Simulation summary

PET-OMAD-S (machine-learned potential) run on Rh10SiGe5 (No. 6) finished: cell volume per atom = 13.7 A^3/atom
PBEsol+DMFT run on strontium iron niobate (Sr2FeNbO6) (No. 12), -1.2% [010] uniaxial strain (remark: not the ground state) finished: largest persistent d-electron local moment in the paramagnet = 4.670 μB, maximum equal-time d-shell moment = 4.702 μB
PET-OMat-S (machine-learned potential) run on KNiO6I (No. 149), +2.4% [0001] uniaxial strain finished: cell volume per atom = 15.2 A^3/atom
r²SCAN run on Ca2MgCu2 (No. 71) finished: electronic density of states near the Fermi level (within about 0.2 eV) = 0.567 states/eV per atom, Voigt–Reuss–Hill shear modulus = 18.85 GPa, E_Hill = 49.21 GPa, Poisson's ratio (Voigt–Reuss–Hill average) = 0.305, polycrystalline longitudinal sound velocity = 4.477 km/s, polycrystalline transverse sound velocity = 2.370 km/s
rVV10 run on C16H6F4N2O2 (P21/c), at 4 GPa (remark: without LO-TO splitting) finished: ω_max(Γ) = 3303 cm^-1
rigid-ion Morse (force field) run on BaCoO2 (No. 129) (remark: not the ground state) finished: lowest zone-center optical phonon frequency (negative if imaginary) = 62.97 cm^-1
LDA run on CrCo5 (No. 65) finished: electronic density of states near the Fermi level (within about 0.2 eV) = 1.535 states/eV per atom, largest single-site spin moment (m_max) = 0.003 μB
PBEsol+DMFT run on NbMo2CrN2 (No. 99), biaxial ε∥ = +1%, (001) plane finished: largest persistent d-electron local moment in the paramagnet = 2.275 μB, maximum equal-time d-shell moment = 2.798 μB
HSE06 run on Cs2SnIClBr2 (Pm) finished: ⟨dNN⟩ (Sn site, 4-fold coordination) = 2.869 Å
rVV10 run on C4H12Br6O4Ta2 (No. 2), biaxial ε∥ = -3%, (001) plane finished: cell volume per atom = 14.0 A^3/atom; vs measured: unstrained C4H12Br6O4Ta2 (P-1): volume 14.38 Å³/atom (100 K, diffraction)
PBEsol run on Ca2Zn2GeSn (P-6m2) (remark: without LO-TO splitting) finished: ω_max(Γ) = 229 cm^-1
r²SCAN run on VPd6Au2 (No. 12), applied [001]–[010] shear of +4.5% finished: electronic density of states near the Fermi level (within about 0.2 eV) = 0.788 states/eV per atom, spin polarization near EF = 34.10 %, largest single-site spin moment (m_max) = 1.910 μB, strain energy per atom = 7.864 meV/atom, shear stress τ = 3.632 GPa